crystal  symmetry  case  functional  remark  result  expt.
chalcopyrite cadmium germanium diphosphide  I$\bar{4}$2d  Nb-on-Ge substitution ($\mathrm{Nb_{Ge}}$), on 1 of 8 sublattice sites  HSE  -  calculated widest gap near the Fermi level 0.838 eV; calculated gap between filled and empty levels 0.838 eV; net spin moment of the cell 1 μB; largest spin moment on one atom 0.601 μB  undoped CdGeP2 (chalcopyrite, I-42d): band gap = 1.72 eV
(010)-oriented monoclinic Mg$_3$Zn$_3$S$_5$Se surface  Cm  17.7 Å thin film  r²SCAN  -  electron affinity 3.13 eV  -
Ba2NiP  R3m  (11-20) surface, 8.2 Å film  HSE  -  density of states within about 0.2 eV of the Fermi level 0.308 states/eV per atom  -
SrPd2Si2  -  (100) film, about 8 Å thick, with Cu for the outermost Pd  TM  -  work function 3.81 eV  -
triclinic Mo$_2$ZnO$_4$  P$\bar{1}$  neutral Mo vacancy ($\mathrm{V_{Mo}}$) (site 2 of 2), relative to the pure elements, supercell of 42 atoms  PET-OMAD-S (machine-learned potential)  -  formation energy 0.97 eV  -
TaNbSi3C5  P3m1  neutral Li interstitial, 40-atom cell  r2SCAN+rVV10  -  density of states within about 0.4 eV of the Fermi level 0.290 states/eV per atom  -
cubic Hf3N4  I-43d  neutral N interstitial, 28-atom cell  DFT-LDA  -  net spin moment of the cell 0.988 μB; largest spin moment on one atom 0.141 μB  -
Ru2O5  C2/m  neutral Ru vacancy, 28-atom cell, O-rich  GGA-PBEsol  -  formation energy 1.49 eV  -
YNiP  P63/mmc  Co substituting for Ni, 1 in 12  GGA-PBEsol  -  substitution energy 0.47 eV  -
Ti5Te8  C2/m  neutral C interstitial, 26-atom cell, Te-rich  GGA-PBEsol  -  formation energy 1.96 eV  -
Rb$_2$NbO$_3$F  -  slab cut parallel to the (100) plane, thickness t ≈ 10 Å  HSE  -  calculated band gap 1.86 eV  -
FeRh$_2$Ge  -  slab cut parallel to the (100) plane, approximately 8 Å thick, indexed in the unit cell of the ordered structure  r²SCAN  -  work function 4.57 eV  -
In8Te3Se3S2  Pm  Zn substituting for In (site 7 of 8), 1 in 16  MACE-MPA-0 (machine-learned potential)  doubtful: it includes the strain energy of another functional's geometry  substitution energy 0.42 eV  -
cubic Ti$_6$Ir$_7$Al$_{16}$  Fm$\bar{3}$m  Hg-on-Al substitution ($\mathrm{Hg_{Al}}$) (13-fold site), on 1 of 16 sublattice sites  GGA-PBEsol  -  substitution energy 2.04 eV  -
InAl5As6  C2  -  r²SCAN  -  hole mass (harmonic mean over directions) 0.249 m_e  -
tetragonal perovskite SrNbO$_3$  I4/mcm  neutral H interstitial ($\mathrm{H_{i}}$), supercell size: 30 atoms  optB88-vdW  -  density of states within about 0.4 eV of the Fermi level 0.240 states/eV per atom  -
orthorhombic Sc$_5$AgSe$_4$S$_4$  Imm2  -  PET-OMat-S (machine-learned potential)  -  transverse speed of sound in a polycrystal 2.199 km/s; elastic Debye temperature 256.2 K  -
tetragonal GaAl$_2$N$_3$  P4/nmm  -  evGW@r2SCAN  -  calculated widest gap near the Fermi level 4.245 eV; calculated gap between filled and empty levels 4.245 eV  GaAl2N3 (alloy, P63mc): band gap = 4.87 eV (film, optical transmittance and reflectance)
Ag2 Be1 Se4 Sn1  I$\bar{4}$  Cl substitutional on Se (ClSe), sublattice concentration 1/16  HSE  -  calculated widest gap near the Fermi level 0.685 eV; calculated gap between filled and empty levels 0.685 eV; net spin moment of the cell 1 μB; largest spin moment on one atom 0.209 μB  -
tetragonal PbFAt  P4/nmm  -  r2SCAN+rVV10  -  volume 27.9 Å³/atom  -
Mg2Cd2Se3Te  Cm  neutral Cd-on-Mg antisite (site 1 of 2), 32-atom cell  HSE  -  calculated widest gap near the Fermi level 1.855 eV; calculated gap between filled and empty levels 1.855 eV  -
rhombohedral HfGe$_5$N$_8$  R$\bar{3}$m  -  DD-r2SCANH  -  calculated widest gap near the Fermi level 2.431 eV; calculated gap between filled and empty levels 2.431 eV  -
trigonal SnGe$_{11}$  P31m  Si-on-Ge substitution ($\mathrm{Si_{Ge}}$) (site 3 of 5), on 1 of 66 sublattice sites  SevenNet-0 (machine-learned potential)  -  substitution energy 0.03 eV  -
SrMgPd2  R-3m  -  PET-MAD-S 1.6 (machine-learned potential)  -  formation energy -0.63 eV/atom  -